DFT results

Crystal	Space group	Case	Functional	Remark	Result	lab value
orthorhombic ZnGeN2	Pna21	-	DFT-r2SCAN	-	electron effective mass m* 0.19 mₑ	-
ZnBi2O6	P-31m	-	DFT-HSE06	-	calculated largest gap near EF 1.167 eV; calculated energy gap between occupied and unoccupied states 1.167 eV	ZnBi2O6 (P42/mnm): band gap = 1.8 eV (approximate, n-type conductor)
Mg2CdHgTe4	I-4	Sb at the Te position, site fraction 1/16	TASK	doubtful	total magnetic moment per cell 1.005 μ_B; max. atomic spin moment ms 0.245 μ_B	-
Cs3IrO4	I4/mmm	-	rMS-RPBEl	-	max. atomic spin moment ms 0.935 μ_B	-
silver gallium diselenide	P-4m2	Cd at the Ga position, site fraction 1/8	DFT-HSE06	-	calculated largest gap near EF 0.947 eV; calculated energy gap between occupied and unoccupied states 0.000 eV	undoped AgGaSe2 (I-42d): band gap = 1.83 eV
Pt2Pd3	I4/mmm	neutral vacant Pd site (next to 8 Pd and 4 Pt), 25-atom supercell, Pd-rich conditions	DFT-HSE06	doubtful: it includes the strain energy of another functional's geometry	E_f 1.15 eV	-
AgSnCrSe3	Cmcm	-	PET-OMat-S (machine-learned potential)	-	bulk elastic modulus 42 GPa	-
CoCu3	P-6m2	-	DFT-HSE06	-	calculated energy gap 0.00 eV	-
barium monoaluminate	P6322	Cd at the Al position, site fraction 1/12	DFT-r2SCAN	-	total magnetic moment per cell 1 μ_B; max. atomic spin moment ms 0.174 μ_B	-
Ca3YZr2N6	-	(010)-cut slab, ~10 Å slab cut parallel to the {11-20} planes of the hexagonal parent structure	GAM	-	workfunction 3.76 eV	-
As2Te5	C2/m	-	rVV10	-	near-Fermi-level density of states (DOS, window half-width ≈ 0.4 eV) 0.238 states/eV per atom	-
InGa3Se3S	-	Fe at the Ga position (next to 1 In, 1 S and 2 Se) in a sheet, site fraction 1/12	HISS	-	conduction band minimum below the vacuum level 5.04 eV	-
HfTa5Ir10	P2/m	-	DFT-r2SCAN	-	volume per atom 15.6 Å3/atom	-
Ti3AlC2	P63/mmc	Au substituting for Al, 25% Au	PBEsol+SOC	-	near-Fermi-level density of states (DOS, window half-width ≈ 0.4 eV) 0.382 states/eV per atom	-
Si2GeSn	P2/m	In at the Si position (next to 1 Ge and 3 Si), site fraction 1/16	DFT-r2SCAN	-	unit cell dimension a 7.101 Å; unit-cell edge length b 4.079 Å; unit-cell edge length c 7.174 Å; average bond length at the dopant site (4 nearest neighbors) 2.617 Å; ΔV_atom/V_atom 1.440 %	-
AcZn2VN4	I-42m	neutral V-on-Ac antisite, 32-atom cell, from the pure elements	DFT-PBEsol	-	E_f 3.39 eV	-